When BiO4Ta [No. 88] is calculated with AM05, the cell volume per atom is 13.3 Å3/atom. In experiments on BiO4Ta (Pnna), the volume is 13.72 Å³/atom (diffraction).
We ran optPBE-vdW on ordered Cd0.75Zn0.25Se0.75Te0.25 [No. 6] and found that its cell volume per atom is 30.1 Å3/atom.
When As3Ga5N2 [No. 160] (at 3 gigapascals) is calculated with PBEsol, the cell volume per atom is 17.3 Å3/atom.
We ran PBEsol on GaNbO6Sr2 [No. 87] and found that its cell volume per atom is 12.2 Å3/atom.